## Cd2Ge2AsP3 (C2)
hybrid DFT (HSE06) results
volume per atom: 23 Å^3/atom

## Ga2AlP3 (P3m1)
MACE-MPA-0 (machine-learned potential) results
volume per atom: 21 Å^3/atom

## hexagonal Zr3C2As (P63/mmc)
DFT-PBEsol results
volume per atom: 15 Å^3/atom

## InAl3As4 (P3m1)
hybrid DFT (HSE06) results
volume per atom: 24 Å^3/atom

## MgNiO2 (P4/mmm)
BLYP results
volume per atom: 10 Å^3/atom

## hexagonal Y3PdAl3Si2 (P-62m)
DFT (r2SCAN) results
volume per atom: 19 Å^3/atom

## orthorhombic Mg4Mn3RuAl4 (Immm)
MACE-MPA-0 (machine-learned potential) results
volume per atom: 19 Å^3/atom

## CaPdBr5 (C2/c)
SevenNet-0 (machine-learned potential) results
volume per atom: 32 Å^3/atom

## rhombohedral YInSTe (R3m)
hybrid DFT (HSE06) results
volume per atom: 31 Å^3/atom

## tetragonal Sc2Sb (P4/nmm)
hybrid DFT (HSE06) results
volume per atom: 23 Å^3/atom
experimental value: volume = 23.09 Å³/atom (293 K, diffraction)

## rhombohedral Bi2ScAlO6 (R3), (0001)-plane biaxial strain: -0.75%
DFT (r2SCAN) results
volume per atom: 12 Å^3/atom

## tetragonal Ti3Mo5 (P-4m2)
DFT-PBEsol results
volume per atom: 15 Å^3/atom

## orthorhombic PbMgSnTe3 (Imm2)
DFT-PBEsol results
volume per atom: 30 Å^3/atom

## cubic BaSrFe2S6 (Fm-3m)
HSE12s results
remark: doubtful
volume per atom: 22 Å^3/atom

## orthorhombic HfRh2Zn (Pmmm)
DFT (r2SCAN) results
volume per atom: 15 Å^3/atom

## tetragonal Al2CS (I-42d)
DFT (r2SCAN) results
volume per atom: 15 Å^3/atom